| Formula | Space group | System | Theory | Result | experiment |
|---|---|---|---|---|---|
| V3B4 | Immm | without spin polarization | r2SCAN | volume 8.4 Å³ per atom | V3B4 (Immm): volume 8.62 Å³/atom (295 K, diffraction) |
| Cs7BaPd4I24 | Fmm2 | - | HSEsol | density ρ 5.26 g cm⁻³; signed distance to the hull of all other phases (positive above) 29 meV per atom | - |